Calculated properties

| Crystal | Symmetry | System | expt. | Theory | Result |
|---|---|---|---|---|---|
| Sn3Te2S | P-3m1 | - | - | HSE06 hybrid DFT | calculated energy band gap 0.00 eV |
| V2SiO5 | Fddd | - | - | r2SCAN+U | calculated energy band gap 1.42 eV |
| (100) double perovskite Rb2NaInF6 surface | - | - | - | r2SCAN meta-GGA | VBM depth below vacuum 7.08 eV |
| SrAuO2 | C2/m | - | - | HSE06 hybrid DFT | volume per atom 15.8 Å^3/atom |
| Na2Bi4O7 | C2/c | - | - | G0W0 from HSE06 | minimum direct G0W0 band gap (HSE06 starting point) 4.67 eV; smallest vertical gap relative to the band gap E_g, both from HSE06-based G₀W₀ 0.00 eV |
| Hf2CSb | P63/mmc | - | - | r2SCAN meta-GGA | modulus of elasticity in shear 62 GPa; modulus of elasticity in tension 165 GPa |
| Ba2GdCu3O6 | P4/mmm | - | - | r2SCAN+U | formation enthalpy -2.17 eV per atom |
| Sm4InS2 | Cmcm | U: 9, valence: 3 | - | r2SCAN+U, with Sm³⁺ and U = 9 eV | uppermost filled 4f level position calculated with r2SCAN + Hubbard U -8.8 eV; r2SCAN+U energy of the lowest unoccupied 4f state 1.3 eV |
| (010) RbInTe surface | Cmcm | - | - | r2SCAN meta-GGA | E_surf 0.12 J m-2 |
| NaAgF2 | R-3m | - | - | r2SCAN meta-GGA | formation enthalpy -2.05 eV per atom |
| BaZn2O3 | Cmc21 | - | - | HSE06 hybrid DFT | calculated energy band gap 3.55 eV |
| As4S | Pmma | - | - | HSE06 hybrid DFT | calculated E_g (direct) 1.01 eV |
| BaMg2Bi2 | P-3m1 | - | volume 33.63 Å³/atom (diffraction) | AFQMC on the volume (with the RPA's size correction) | AFQMC bulk modulus 35.5 GPa; volume from auxiliary-field quantum Monte Carlo 33.44 Å^3/atom; volume correction ΔV/V from AFQMC -2.5 % |
| perovskite NaSbO3 | - | - | NaSbO3 (ilmenite, R-3): band gap 3.6 eV | HSE06 hybrid DFT | calculated E_g (direct) 3.02 eV |
| (100) C4N4S3 surface | P21/m | - | - | r2SCAN+rVV10 | E_surf 0.15 J m-2 |
| Sc3MgCu4 | R-3m | - | - | r2SCAN meta-GGA | volume per atom 16.5 Å^3/atom |